Crystal  Symmetry  Case  lab value  Method  Remark  Result
rock-salt ScAs  Fm-3m  at 10 GPa  ScAs (Fm-3m) at ambient pressure: a = 5.464 Å (diffraction)  DFT-PBEsol  -  a-axis lattice constant 5.256 angstrom; crystal density 5.483 g/cm^3; average nearest-neighbour interatomic distance 2.628 angstrom; minimum first-shell coordination distance d$_{min}$ of As 2.628 angstrom; maximum first-shell bond length around arsenic 2.628 angstrom; volume strain ε$_{V}$ -8.629 %
As1 B2 Sb1  P$\bar{4}$m2, no. 115  -2.25% biaxial strain in the (001) plane, other dimensions held  -  DFT (LDA)  -  E$_{strain}$ 16.20 meV per atom; mean in-plane stress (negative in compression) -7.664 GPa
ScAlNAs  P3m1  -  -  DFT-HSE06  -  calculated band-gap energy 1.62 eV
titanium palladium germanide TiPdGe  F$\bar{4}$3m, no. 216  -  -  DFT-PBEsol  -  m$_{h}$* (harmonic average over directions) 0.836 mₑ; shear modulus (VRH average) 54.69 GPa; isotropic Young's modulus in the Voigt–Reuss–Hill (VRH) scheme 146.2 GPa; elastic stiffness constant C$_{11}$ 193.4 GPa; elastic stiffness constant C$_{12}$ 127.6 GPa
rock-salt SrSe  Fm-3m  +2.25% shear strain between [001] and [110]  -  DFT-PBEsol  -  shear modulus (VRH average) 29.22 GPa; isotropic Young's modulus in the Voigt–Reuss–Hill (VRH) scheme 72.20 GPa; E$_{strain}$ 1.004 meV per atom; shearing stress (τ) 0.482 GPa; Poisson's ratio (Hill) 0.236
cubic cadmium(II) telluride  -  -2% uniaxial strain along [111]  unstrained CdTe (F-43m): thermal conductivity = 7.5 W/(m K) (300 K), thermal conductivity = 0.06 W/(cm K) (298 K, approximate value)  PET-OMat-S+D3(BJ) (machine-learned potential)  -  mean phonon thermal conductivity κ$_{ph}$ at a temperature of 300 K 4.583 W/m-K; basal-plane (⊥ c) lattice thermal conductivity at room temperature 4.690 W/m-K; lattice thermal conductivity κ$_{L}$ along c at room temperature 4.368 W/m-K; average lattice thermal conductivity of the isotopically pure crystal at room temperature 4.671 W/m-K
Ti-Ru-Cu compound Ti$_{2}$RuCu  P4/mmm, no. 123  -  -  PET-OMAD-S (machine-learned potential)  without LO-TO splitting  top zone-centre optical mode 315 cm⁻¹
lead(II) titanate  P4mm, no. 99  at 8 GPa  PbTiO3 (tetragonal perovskite, P4mm) at ambient pressure: bulk modulus = 85.7 GPa (X-ray diffraction)  DFT-PBEsol  -  K$_{0}$ 182 GPa
IrO2  P42/mnm  -2.4% biaxial strain in the (001) plane  -  DFT-PBEsol  -  electronic DOS in a window of about ±0.2 eV centered on the Fermi energy 0.441 states/eV per atom; orientationally averaged unscreened plasma frequency 4.056 eV; ħω_p,ab 4.316 eV; c-axis unscreened plasma energy 3.479 eV; direction-averaged resistivity scaling figure of merit (ρ$_{0λ}$) 11.65 10⁻¹⁶ Ω m²; ρλ perpendicular to the c-axis 10.68 10⁻¹⁶ Ω m²
face-centered cubic zirconium  -  -  Zr (α hcp, P63/mmc): resistivity = 40 μΩ cm  DFT-PBEsol  doubtful  resistivity ρ at 300 K 30.9 micro-ohm cm
Li4 N3 P1 Zn4  P$\bar{4}$3m, no. 215  -  -  DFT (LDA)  -  E$_{form}$ -0.40 eV/atom
MgSc  R-3m  -  -  LAK  -  electronic DOS in a window of about ±0.4 eV centered on the Fermi energy 0.902 states/eV per atom
fcc aluminium  -  -0.5% biaxial strain in the (110) plane  unstrained Al (Fm-3m): volume = 16.60 Å³/atom (diffraction)  DFT-PBEsol  doubtful: the k-mesh, or the interpolation on it, may be too coarse  average volume per atom 16.1 Å^3/atom
fcc lanthanum metal  Fm$\bar{3}$m, no. 225  -  resistivity = 65 μΩ cm (fcc, 273.15 K, ideal resistivity, impurity part subtracted)  DFT-PBEsol  doubtful  resistivity ρ at 300 K 91.5 micro-ohm cm
hexagonal Li3P  P63/mmc  +2% biaxial strain in the (0001) plane  -  PET-OMat-S (machine-learned potential)  -  E$_{strain}$ 4.139 meV per atom; mean in-plane stress (negative in compression) 2.165 GPa
Ge1 Ru4 Si3  R3, no. 146  on the lattice of Co4GeSi3  -  DFT-PBEsol  doubtful: the gap is so narrow that the bands may be crossed or inverted  calculated band-gap energy 0.13 eV